Within r²SCAN, YCuZn₁₂ (Fm-3c) (spin-orbit: if heavy) is found to have a r2SCAN square-wire resistivity ρ (w = 8 nm, T = 300 K, any SOC correction included) of 59.5 μΩ·cm.

germanium oxide (P321) was studied in HSE06, where its calculated Eg equals 3.69 eV. In the lab, GeO2 (rutile, P42/mnm) shows a band gap of 4.6 eV (single crystal, spectroscopic ellipsometry).